First-principles data

HfPbO4 in No. 47, at the lattice parameters of HfSnO4 / LDA / calculated band gap: 1.07 eV
Cu2HgBrCl2I in No. 1, -0.8% equibiaxial strain in (001) / r²SCAN / calculated band gap: 0.51 eV
CaLa2GeO in No. 123 / optB88-vdW / calculated band gap: 0.00 eV
rock-salt hafnium nitride, +2.4% [111] uniaxial strain / HSE06 / calculated band gap: 0.00 eV [lab value: unstrained HfN (Fm-3m): band gap 0 eV (a metal, no gap)]
Ag4Cl3Br in I-42m, +1.5% uniaxial strain along [001] / r²SCAN / calculated band gap: 1.61 eV
hexagonal zinc telluride in No. 186, +3% [0001] uniaxial strain / DD-RSH-CAM / calculated band gap: 2.23 eV [lab value: ZnTe (P63mc): band gap 2.3 eV (nanostructure, micro-photoluminescence of single nanowires at room temperature)]
ScHf2Rh3 in No. 123 / LDA / calculated band gap: 0.00 eV
Cu2CdGeS3Se in No. 8 / LC-ωPBE / calculated band gap: 6.48 eV
In2Al3P5 in R-3m / r²SCAN / calculated band gap: 0.00 eV
Rb3BiF6 in No. 146 / SCAN+rVV10 / calculated band gap: 5.23 eV
Hg2Mg2Se3Te in No. 115, -1.6% equibiaxial strain in (100) / HSE06 / calculated band gap: 0.95 eV
Ga2Al2N3As in No. 156 / HSE06 / calculated band gap: 0.00 eV
B3 aluminum phosphide, -1% equibiaxial strain in (110) / LDA / calculated band gap: 1.43 eV [lab value: unstrained AlP (F-43m): band gap 2.52 eV (0 K, indirect)]
Mg2AgGaTe4 in No. 121 / TM / calculated band gap: 1.56 eV
MgY2Co2 in No. 71, 1.5 GPa / HISS (remark: doubtful: it relaxed to a cell whose proportions differ from the given one's by over 8%) / calculated band gap: 0.00 eV
PbCd4Se5 in No. 82 / GGA-PBEsol / calculated band gap: 1.45 eV
V2Sn in No. 139, +1% equibiaxial strain in (100) / HSE06 / calculated band gap: 0.00 eV
KCuO in No. 139 / HSE06 / calculated band gap: 2.84 eV
K3AgAu2Cl6 in C2/m / PBEsol+D3(BJ) / calculated band gap: 3.54 eV
MoFe8 in No. 139 / GGA-PBEsol (remark: doubtful) / calculated band gap: 0.00 eV
ScNbMoGa in P4mm / HSE06 / calculated band gap: 0.00 eV
HfNiCuSi2 in No. 119 / HSE06 / calculated band gap: 0.00 eV
NiRhF6 in No. 148 / r²SCAN / calculated band gap: 0.24 eV
CaHfO3 (calcium hafnate) in No. 148 / B1WC / calculated band gap: 6.45 eV